First-principles data

PBE gives Mo<sub>6</sub>PbSe<sub>4</sub>S<sub>4</sub> (space group P-1) (+0.5% (001) biaxial strain) a lattice constant a of 6.724 Å, a unit-cell parameter b of 6.824 Å, a lattice constant c of 6.771 Å, a D<sub>calc</sub> of 6.560 g cm⁻³, a ⟨d<sub>NN</sub>⟩ of 2.490 Å and a shortest Pb–neighbor distance in the first coordination shell of 2.898 Å.
PBEsol gives PbGe<sub>5</sub> (space group P2<sub>1</sub>) (-2% (001) biaxial strain) a lattice constant a of 5.926 Å, a unit-cell parameter b of 5.953 Å, a lattice constant c of 7.503 Å, a D<sub>calc</sub> of 7.157 g cm⁻³, a ⟨d<sub>NN</sub>⟩ of 2.523 Å and a shortest Pb–neighbor distance in the first coordination shell of 2.779 Å.
PBE predicts that Sc<sub>3</sub>InN<sub>4</sub> (space group C2/m) (-0.5% (001) biaxial strain) has a lattice constant a of 10.61 Å, a unit-cell parameter b of 3.218 Å, a lattice constant c of 5.598 Å, a D<sub>calc</sub> of 5.387 g cm⁻³, a ⟨d<sub>NN</sub>⟩ of 2.236 Å and a shortest N–neighbor distance in the first coordination shell of 2.217 Å.
rev-vdW-DF2 predicts that WMoP₂Br₂ (space group P6̄m2) has a lattice constant a of 3.224 Å, a lattice constant c of 12.41 Å, a D<sub>calc</sub> of 7.451 g cm⁻³ and a ⟨d<sub>NN</sub>⟩ of 2.551 Å.
In experiments on unstrained SiS2 (orthorhombic, Ibam), the density is 2.04 g/cm³. PBE+D3(BJ) gives SiS<sub>2</sub> (space group P2<sub>1</sub>/c) (+1% (100) biaxial strain) a lattice constant a of 6.141 Å, a unit-cell parameter b of 7.788 Å, a lattice constant c of 5.883 Å, a D<sub>calc</sub> of 2.245 g cm⁻³, a ⟨d<sub>NN</sub>⟩ of 2.140 Å and a shortest S–neighbor distance in the first coordination shell of 2.138 Å.
PBEsol predicts that FeNiB (space group Ima2) has a lattice constant a of 4.186 Å, a unit-cell parameter b of 4.987 Å, a lattice constant c of 4.958 Å, a D<sub>calc</sub> of 8.043 g cm⁻³, a ⟨d<sub>NN</sub>⟩ of 2.112 Å and a shortest Fe–neighbor distance in the first coordination shell of 2.125 Å.
PBEsol predicts that Li4In2SbAs (space group P4/mmm) has a lattice constant a of 4.599 Å, a lattice constant c of 7.040 Å, a D<sub>calc</sub> of 5.065 g cm⁻³ and a ⟨d<sub>NN</sub>⟩ of 2.863 Å.
PBEsol predicts that Hf4CN3 (space group Pm-3m) has a lattice constant a of 4.519 Å, a D<sub>calc</sub> of 13.82 g cm⁻³ and a ⟨d<sub>NN</sub>⟩ of 2.260 Å.
PBEsol gives MnFeNi<sub>6</sub> (space group P4/mmm) (-2.4% (001) biaxial strain) a lattice constant a of 3.415 Å, a lattice constant c of 7.187 Å, a D<sub>calc</sub> of 9.173 g cm⁻³, a ⟨d<sub>NN</sub>⟩ of 2.415 Å, a shortest Mn–neighbor distance in the first coordination shell of 2.415 Å and a longest Mn–neighbour distance in the first coordination sphere of 2.497 Å.
PBEsol gives SnWO5 (space group Amm2) a lattice constant a of 3.808 Å, a unit-cell parameter b of 3.793 Å, a lattice constant c of 13.55 Å, a D<sub>calc</sub> of 6.491 g cm⁻³ and a ⟨d<sub>NN</sub>⟩ of 1.897 Å.
PBE predicts that ErNi₆Ge₄Si₂ (space group P6/mmm, no. 191) has a lattice constant a of 5.094 Å and a lattice constant c of 7.805 Å.
r2SCAN gives NbTi<sub>3</sub>O<sub>8</sub> (space group C2/m) a lattice constant a of 9.328 Å, a unit-cell parameter b of 5.972 Å, a lattice constant c of 4.664 Å, a D<sub>calc</sub> of 4.660 g cm⁻³, a ⟨d<sub>NN</sub>⟩ of 1.975 Å and a conventional unit cell angle β of 90.42 degrees.
PBEsol predicts that W<sub>4</sub>N<sub>3</sub> (space group I4/mmm) has a lattice constant a of 4.221 Å, a lattice constant c of 8.591 Å, a D<sub>calc</sub> of 16.87 g cm⁻³ and a ⟨d<sub>NN</sub>⟩ of 2.116 Å.
PBEsol predicts that BaPbTi<sub>2</sub>O<sub>6</sub> (space group Pm) has a lattice constant a of 3.942 Å, a unit-cell parameter b of 5.627 Å, a lattice constant c of 5.671 Å, a D<sub>calc</sub> of 7.078 g cm⁻³, a ⟨d<sub>NN</sub>⟩ of 2.025 Å and a conventional unit cell angle β of 90.20 degrees.
PBEsol predicts that Sr<sub>3</sub>TiRuO<sub>7</sub> (space group I4mm) (-3% (110) biaxial strain) has a lattice constant a of 3.858 Å, a lattice constant c of 19.77 Å, a D<sub>calc</sub> of 5.920 g cm⁻³, a ⟨d<sub>NN</sub>⟩ of 2.059 Å, a shortest O–neighbor distance in the first coordination shell of 1.914 Å and a longest O–neighbour distance in the first coordination sphere of 1.990 Å.
PBE gives In<sub>2</sub>GaAlP<sub>4</sub> (space group R3m) (-2.4% uniaxial strain parallel to [11-20]) a lattice constant a of 4.050 Å, a lattice constant c of 39.96 Å, a D<sub>calc</sub> of 4.017 g cm⁻³, a ⟨d<sub>NN</sub>⟩ of 2.421 Å, a shortest In–neighbor distance in the first coordination shell of 2.513 Å and a longest In–neighbour distance in the first coordination sphere of 2.578 Å.
PBE predicts that Cr<sub>4</sub>Hf<sub>2</sub>Si<sub>5</sub> (space group Ibam) has a lattice constant a of 7.559 Å, a unit-cell parameter b of 16.04 Å and a lattice constant c of 4.927 Å.
r2SCAN gives Sb<sub>8</sub>Se<sub>3</sub>Te (space group P3m1) (-3.6% (0001) biaxial strain) a lattice constant a of 4.011 Å, a lattice constant c of 25.28 Å, a D<sub>calc</sub> of 6.311 g cm⁻³, a ⟨d<sub>NN</sub>⟩ of 2.864 Å, a shortest Te–neighbor distance in the first coordination shell of 2.983 Å and a longest Te–neighbour distance in the first coordination sphere of 3.858 Å.
PBE gives TaSiC<sub>2</sub> (space group P3m1) (-1% (0001) biaxial strain) a lattice constant a of 3.189 Å, a lattice constant c of 16.66 Å, a D<sub>calc</sub> of 7.912 g cm⁻³, a ⟨d<sub>NN</sub>⟩ of 1.964 Å, a shortest Ta–neighbor distance in the first coordination shell of 2.042 Å and a longest Ta–neighbour distance in the first coordination sphere of 2.170 Å.
Experiment gives unstrained Li2SrNb2O7 (I4/mmm) a = 3.958, c = 18.011 Å (diffraction). PBEsol gives Li2SrNb2O7 (space group I4/mmm) (-1% biaxial strain in the (001) plane) a lattice constant a of 3.909 Å, a lattice constant c of 18.25 Å, a D<sub>calc</sub> of 4.755 g cm⁻³, a ⟨d<sub>NN</sub>⟩ of 2.022 Å, a shortest Sr–neighbor distance in the first coordination shell of 2.722 Å and a longest Sr–neighbour distance in the first coordination sphere of 2.764 Å.
r2SCAN predicts that Sn<sub>2</sub>SeTe (space group P4/mmm) has a lattice constant a of 4.385 Å, a lattice constant c of 6.216 Å, a D<sub>calc</sub> of 6.168 g cm⁻³, a ⟨d<sub>NN</sub>⟩ of 3.101 Å, a shortest Sn–neighbor distance in the first coordination shell of 3.101 Å and a longest Sn–neighbour distance in the first coordination sphere of 3.108 Å.
When Se (hexagonal (metallic), P3121) at ambient pressure is measured, the density is 4.79 g/cm³. When Se (γ, A8, P3121) at ambient pressure is measured, a = 4.366, c = 4.954 Å (298 K). PBE+D3(BJ) gives trigonal Se (space group P3<sub>2</sub>21) (under an applied pressure of 6 GPa) a lattice constant a of 3.766 Å, a lattice constant c of 5.157 Å, a D<sub>calc</sub> of 6.209 g cm⁻³, a ⟨d<sub>NN</sub>⟩ of 2.471 Å, a shortest Se–neighbor distance in the first coordination shell of 2.471 Å and a longest Se–neighbour distance in the first coordination sphere of 2.471 Å.
When Fe3TlTe3 (P63/m) is measured, a = 9.35, c = 4.223 Å (diffraction). PBEsol predicts that Fe<sub>3</sub>TlTe<sub>3</sub> (space group P6<sub>3</sub>/m) has a lattice constant a of 9.186 Å, a lattice constant c of 4.146 Å, a D<sub>calc</sub> of 8.274 g cm⁻³, a ⟨d<sub>NN</sub>⟩ of 2.670 Å, a shortest Tl–neighbor distance in the first coordination shell of 3.389 Å and a longest Tl–neighbour distance in the first coordination sphere of 3.462 Å.
PBEsol gives NaBaZrBiO<sub>6</sub> (space group F-43m) a lattice constant a of 8.316 Å, a D<sub>calc</sub> of 6.427 g cm⁻³ and a ⟨d<sub>NN</sub>⟩ of 2.243 Å.
PBEsol predicts that CrTi<sub>2</sub>HfN<sub>4</sub> (space group Pmmm) (+2% (001) biaxial strain) has a lattice constant a of 3.086 Å, a unit-cell parameter b of 4.381 Å, a lattice constant c of 5.884 Å, a D<sub>calc</sub> of 7.979 g cm⁻³, a ⟨d<sub>NN</sub>⟩ of 2.105 Å and a shortest Ti–neighbor distance in the first coordination shell of 2.076 Å.
r2SCAN gives Ga3AsP2O12 (space group C2) (+1.6% biaxial strain in the (001) plane) a lattice constant a of 8.774 Å, a unit-cell parameter b of 4.971 Å, a lattice constant c of 11.12 Å, a D<sub>calc</sub> of 3.682 g cm⁻³, a ⟨d<sub>NN</sub>⟩ of 1.625 Å and a shortest O–neighbor distance in the first coordination shell of 1.528 Å.
rev-vdW-DF2 gives PbGe<sub>2</sub>SnTe<sub>5</sub> (space group P3m1) (+1% (0001) biaxial strain) a lattice constant a of 4.317 Å, a lattice constant c of 17.00 Å, a D<sub>calc</sub> of 6.713 g cm⁻³, a ⟨d<sub>NN</sub>⟩ of 2.979 Å, a shortest Pb–neighbor distance in the first coordination shell of 3.048 Å and a longest Pb–neighbour distance in the first coordination sphere of 3.048 Å.
LDA gives Ta<sub>3</sub>NbC<sub>4</sub> (space group R-3m) (+1.5% (0001) biaxial strain) a lattice constant a of 3.176 Å, a lattice constant c of 30.33 Å, a D<sub>calc</sub> of 12.86 g cm⁻³, a ⟨d<sub>NN</sub>⟩ of 2.222 Å, a shortest Ta–neighbor distance in the first coordination shell of 2.216 Å and a longest Ta–neighbour distance in the first coordination sphere of 2.229 Å.
rev-vdW-DF2 gives WMoO<sub>6</sub> (space group P2<sub>1</sub>/m) (+1.5% (001) biaxial strain) a lattice constant a of 3.898 Å, a unit-cell parameter b of 3.794 Å, a lattice constant c of 13.89 Å, a D<sub>calc</sub> of 6.074 g cm⁻³, a ⟨d<sub>NN</sub>⟩ of 1.791 Å and a shortest O–neighbor distance in the first coordination shell of 1.685 Å.
PBE predicts that TaW<sub>3</sub>Si<sub>8</sub> (space group C2/m) (+3% uniaxial strain parallel to [100]) has a lattice constant a of 8.848 Å, a unit-cell parameter b of 3.215 Å, a lattice constant c of 12.60 Å, a D<sub>calc</sub> of 9.301 g cm⁻³, a ⟨d<sub>NN</sub>⟩ of 2.633 Å and a shortest W–neighbor distance in the first coordination shell of 2.615 Å.
PBE predicts that Mn<sub>6</sub>InGaC<sub>2</sub> (space group P4/mmm) (-3% (001) biaxial strain) has a lattice constant a of 3.745 Å, a lattice constant c of 8.000 Å, a D<sub>calc</sub> of 7.965 g cm⁻³, a ⟨d<sub>NN</sub>⟩ of 2.054 Å, a shortest Mn–neighbor distance in the first coordination shell of 1.878 Å and a longest Mn–neighbour distance in the first coordination sphere of 2.012 Å.
Measurements on TiB (Pnma) find a = 6.14, b = 3.06, c = 4.57 Å (polycrystal, Debye-Scherrer X-ray powder diffraction, on the paper's own axes). Measurements on unstrained TiB (Pnma) find a density of 4.565 g/cm³ (X-ray density). PBE gives FeB-type TiB (+3% (100) biaxial strain) a lattice constant a of 6.030 Å, a unit-cell parameter b of 3.143 Å, a lattice constant c of 4.705 Å, a D<sub>calc</sub> of 4.370 g cm⁻³, a ⟨d<sub>NN</sub>⟩ of 2.107 Å and a shortest Ti–neighbor distance in the first coordination shell of 2.371 Å.